DFT results

Task: estimate the rSCAN result for AuSi4 (Ccce) (remark: doubtful: the k-mesh, or the interpolation on it, may be too coarse).
Answer: average DOS within approximately ±0.2 eV of the Fermi level 0.376 states/eV per atom

Task: estimate the r²SCAN+D3(BJ) result for PoBiBr (P3m1) (+3% uniaxial strain along [11-20]).
Answer: directional harmonic mean hole mass ⟨1/mh*⟩⁻¹ 0.920 m0, median energy of optical excitations 3.292 eV, E_strain 3.650 meV atom⁻¹ and applied uniaxial stress (σ > 0 for tension) 1.094 GPa

Q: What does HSE06+D3 give for copper(I) dicyanamide (Cmcm) (+2% uniaxial strain along [001])?
A: The lattice parameter a is 3.570 Å, the lattice constant b is 6.156 Å, the length of lattice vector c is 15.95 Å, the density ρ is 2.456 g cm⁻³, the average nearest-neighbor distance is 1.291 Å and the shortest Cu–neighbor distance in the first coordination shell is 1.811 Å.
Experimentally, CuC2N3 (Cmcm) has a = 3.563, b = 6.111, c = 15.259 Å (293 K, powder X-ray diffraction, on the paper's own axes).

Task: estimate the DFT-PBEsol result for Li2HgSiSe4 (Ama2).
Answer: electron effective mass m* 0.13 m0

Task: estimate the DFT-PBEsol result for SrMgNi2Si2 (P-3m1).
Answer: enthalpy of formation -0.52 eV atom⁻¹

Task: estimate the DFT-r2SCAN result for Lu2NO (R-3m).
Answer: average DOS within approximately ±0.2 eV of the Fermi level 0.224 states/eV per atom and average Fermi velocity 8.477 10⁵ m/s

Q: What does PET-OMat-S (machine-learned potential) give for Y3Cu4Ge4 (Immm) (-1.5% uniaxial strain along [001])?
A: The E_strain is 2.244 meV atom⁻¹ and the applied uniaxial stress (σ > 0 for tension) is -2.742 GPa.

Q: What does DFT-r2SCAN give for AuIn3Bi3 (Fmm2) (on the lattice of CuIn3Bi3)?
A: The average DOS within approximately ±0.2 eV of the Fermi level is 0.414 states/eV per atom.

Task: estimate the DFT-HSE06 result for TaFeIrNi (Pmmm).
Answer: total magnetic moment per atom 0.49 μ_B/atom

Task: estimate the DFT-r2SCAN result for ZrNbPd12Sb2 (I4/mmm) (+0.8% uniaxial strain along [100]).
Answer: volume 16.0 Å3/atom

Q: What does DFT-r2SCAN give for Zr3PdNiCuAl3 (P-6)?
A: The average DOS within approximately ±0.2 eV of the Fermi level is 0.541 states/eV per atom.

Task: estimate the DFT-HSE06 result for Mg2SnSe4 (Fd-3m) (+0.8% biaxial strain in the (001) plane).
Answer: volume 24.8 Å3/atom